First-principles data

1. L10 iron platinum [P4/mmm, tetragonal], (110) slab, 5.7-Å-thick slab: PBEsol electron work function 5.11 eV
2. rhombohedral ordered In0.5Ga0.5As0.5Sb0.5 [R3m, rhombohedral]: LDA volume per atom 27.7 Å³ per atom
3. rhombohedral MgScAlO4 [R3m, rhombohedral], (11-20) slab, 4.9-Å-thick slab: rigid-ion Morse (force field) surface energy σ 1.73 J/m2
4. A7 phosphorus [R-3m, rhombohedral]: rev-vdW-DF2 (remark: doubtful: differences from other cells or methods may come from unequal k-meshes, smearings or other settings) isotropic shear modulus μ (Hill approximation) 55.57 GPa, isotropic Young's modulus in the Voigt–Reuss–Hill (VRH) scheme 129.7 GPa, elastic constant C11 175.5 GPa, elastic constant C12 61.84 GPa, elastic constant C13 29.07 GPa, elastic constant C33 68.69 GPa; vs measured: P (white, I-43m): shear modulus = 1.77 GPa, Young's modulus = 4.61 GPa
5. orthorhombic ordered MoGe0.5Si1.5 [Amm2, orthorhombic], In substituting for Si (next to 3 Ge, 5 Mo and 2 Si), 16.7% In doping: PBEsol unit-cell parameter a 4.614 angstrom, b 4.600 angstrom, c lattice constant 8.155 angstrom, average distance from the dopant site to its 10 nearest neighbors 2.739 angstrom, relative variation of the volume per atom 5.487 %
6. HfZrCl8 [P2]: PBE+D3(BJ) (remark: doubtful) volume per atom 27.3 Å³ per atom
7. orthorhombic ordered In0.75Al0.25P0.75Sb0.25 [Amm2, orthorhombic], neutral Al vacancy, 32-site supercell, all Δμ = 0 relative to the elemental phases: PBE formation energy 3.22 eV
8. rock-salt NaBr [Fm-3m], (110) surface, 12.5 Å film: PBEsol calculated electronic band gap 3.64 eV; vs measured: bulk NaBr (NaCl structure, Fm-3m): band gap = 7.5 eV (approximate value)
9. tetragonal LaPtGe [I41md, tetragonal]: r2SCAN density of electronic states g(E) within roughly 0.2 eV on either side of the Fermi level 0.561 states/eV per atom
10. HfNbCN [P3m1]: PBE (remark: doubtful: it includes the strain energy of another functional's geometry) enthalpy of formation -1.06 eV atom⁻¹
11. ferroelectric lithium tantalate [R3c, rhombohedral], neutral O vacancy, supercell of 40 atoms: PBEsol mean outward relaxation of the nearest neighbours around the defect 0.024 angstrom, largest displacement of a host atom 0.113 angstrom
12. molybdenum diselenide, neutral Mo vacancy in a sheet, supercell of 36 atoms at an in-plane biaxial strain of -1%: vdW-DF2 (remark: doubtful: the moment doesn't fit the electron count, so bands are partly filled on this k-mesh) net magnetic moment of the simulation cell (spin only) 1.61 μB, largest local magnetic moment (spin contribution) 0.123 μB
13. Sn2STe [Cm], (010) surface, 8.5 Å film: PBEsol surface energy σ 0.29 J/m2
14. tetragonal MoGeSi [I4mm, tetragonal], (110) slab, 9.1-Å-thick slab: LDA surface energy σ 2.25 J/m2
15. Zr2Pt3S3Se7 [P3m1]: LDA density of electronic states g(E) within roughly 0.4 eV on either side of the Fermi level 0.162 states/eV per atom
16. cubic Li2CdPb [Fm-3m, cubic]: PBEsol (remark: doubtful) density of electronic states g(E) within roughly 0.4 eV on either side of the Fermi level 0.270 states/eV per atom
17. monoclinic ordered Ga0.5Al1.5BN3 [Cm, monoclinic], Sn substituting for Al (site 3 of 3), 1 out of 9: PBEsol net magnetic moment of the simulation cell (spin only) 0.998 μB, largest local magnetic moment (spin contribution) 0.196 μB
18. scheelite-type PbWO4 [I41/a]: PBEsol volume per atom 14.8 Å³ per atom; vs measured: volume = 15.28 Å³/atom (diffraction)
19. rhombohedral ordered Sc0.75Al0.25N [R-3m, rhombohedral]: PBEsol calculated highest occupied to lowest unoccupied eigenvalue gap 0.114 eV
20. Ta2F [Fmmm], neutral F interstitial, 36-atom cell, Ta-rich: SevenNet-0 (machine-learned potential) (remark: doubtful: it relaxed to a cell whose proportions differ from the given one's by over 8%) formation energy -0.79 eV
21. magnesium oxide, (10-10) film, approx. thickness 12 Å, Ni instead of the outermost Mg: PBEsol electron work function 5.55 eV
22. monoclinic CuAl6 [C2/m, monoclinic], neutral interstitial O atom, supercell of 28 atoms: PBE density of electronic states g(E) within roughly 0.4 eV on either side of the Fermi level 0.365 states/eV per atom
23. YGa2N3 [P3m1], neutral N interstitial, 24-atom cell, from the pure elements: PET-OMat-S (machine-learned potential) formation energy 1.99 eV
24. TaNbO5 [P21/m], (010) surface, 3.9 Å film: HSE06@PBE calculated electronic band gap 4.69 eV